Q: What does rigid-ion Morse (force field) give for wurtzite MgO in P63mc (+3% biaxial strain in the (11-20) plane)?
A: The lowest optical phonon at the zone centre (negative if imaginary) is 140.4 cm⁻¹.

Q: What does MACE-MPA-0 (machine-learned potential) give for CsTlNb2O7 in P4/mmm?
A: The bulk modulus is 52 GPa.

Task: estimate the GGA-PBEsol result for ZrOs2 in P63/mmc (+2.4% biaxial strain in the (0001) plane).
Answer: calculated band gap 0.00 eV
Experimentally, unstrained ZrOs2 (P63/mmc) has a band gap of 0 eV (a metal, no gap).

Task: estimate the HSE06@PBE result for rhombohedral LiAsF6 in R-3, no. 148 (ε_biax = +3% in the (10-10) plane, all other strains zero).
Answer: calculated smallest direct gap 7.305 eV

Q: What does r2SCAN meta-GGA give for a two-dimensional crystal of NiPS3 (+4.5% in-plane biaxial strain) (remark: doubtful)?
A: The calculated band gap is 0.00 eV.

Task: estimate the GGA-PBEsol result for monoclinic LuYTa2O8 in C2, no. 5 (at the lattice parameters of LaYTa2O8).
Answer: hole mass (harmonic mean over directions) 1.737 m_e, shear modulus (Hill average) 57.47 GPa, Young's modulus (Hill average) 148.1 GPa, Poisson's ratio (Hill average) 0.289 and longitudinal speed of sound in a polycrystal 4.873 km/s

Task: estimate the GGA-PBE result for Pd4Au3Ag in C2/m (+1.5% biaxial strain in the (100) plane).
Answer: volume 16.7 Å³ per atom

Task: estimate the GFN1-xTB (tight binding) result for GaB5P6 in Cm (+1.5% biaxial strain in the (001) plane).
Answer: energy relative to the unstrained cell 6.023 meV/atom and mean in-plane stress, positive in tension 4.574 GPa

Q: What does MACE-MPA-0 (machine-learned potential) give for tetragonal Fe2Pt3Ni3 in P4mm, no. 99 (+2% strain applied along the [001] axis)?
A: The volume is 13.3 Å³ per atom.

Task: estimate the GGA-PBEsol result for Pb2SSe in P4/nmm (+0.75% biaxial strain in the (001) plane).
Answer: energy relative to the unstrained cell 1.370 meV/atom and mean in-plane stress, positive in tension 1.110 GPa

Q: What does MACE-MPA-0 (machine-learned potential) give for rhombohedral MgGeN2 in R3m, no. 160?
A: The volume is 12.5 Å³ per atom.

Task: estimate the GGA-PBE result for SnSiO4 in Cmmm (on the lattice of SnGeO4).
Answer: bulk modulus 127 GPa

Task: estimate the GGA-PBE result for SbB5P6 in Cm.
Answer: density of states within about 0.4 eV of the Fermi level 0.156 states/eV per atom

Task: estimate the DFT-LDA result for hexagonal CdIn in P-6m2, no. 187.
Answer: volume 23.0 Å³ per atom

Task: estimate the PET-OMat-S (machine-learned potential) result for a two-dimensional crystal of P (remark: without LO-TO splitting).
Answer: top optical phonon 461 cm⁻¹

Q: What does MACE-MPA-0+D3(BJ) (machine-learned potential) give for tetragonal ordered Zn2Ge0.5Si0.5O4 in I-4, no. 82 (+1% strain applied along the [110] axis)?
A: The volume is 12.0 Å³ per atom.

Task: estimate the rev-vdW-DF2 result for hexagonal YNbSe2Te2 in P-6m2, no. 187 (under an applied pressure of 4 GPa).
Answer: density of states within about 0.2 eV of the Fermi level 0.982 states/eV per atom

Task: estimate the GGA-PBEsol result for LiSb3S8 in P21/c (at 3 GPa).
Answer: hole mass (harmonic mean over directions) 0.386 m_e

Q: What does GGA-PBE give for a sheet of PtSSe (+3% biaxial strain in its plane)?
A: The electron affinity is 4.60 eV.

Task: estimate the r2SCAN meta-GGA result for tetragonal ordered Ta0.5Nb0.5Ru3 in P4/mmm, no. 123.
Answer: density of states within about 0.2 eV of the Fermi level 1.099 states/eV per atom

Q: What does GGA-PBE give for monoclinic YAlB2N4 in Pm, no. 6?
A: The volume is 10.6 Å³ per atom.

Task: estimate the DFT-LDA result for rhombohedral WSSe in R3m, no. 160.
Answer: shear modulus (Hill average) 49.45 GPa, Young's modulus (Hill average) 118.6 GPa, elastic constant C11 237.7 GPa, elastic constant C12 50.48 GPa and elastic constant C13 20.46 GPa

Q: What does GGA-PBE give for monoclinic NaCrO2 in C2/m, no. 12 (+3% strain applied along the [001] axis)?
A: The net moment is 0.00 μB per atom.

Task: estimate the rev-vdW-DF2 result for Ge2Sb2Se5 in P-3m1 (remark: doubtful: the gap is so narrow that the bands may be crossed or inverted).
Answer: calculated smallest direct gap 0.088 eV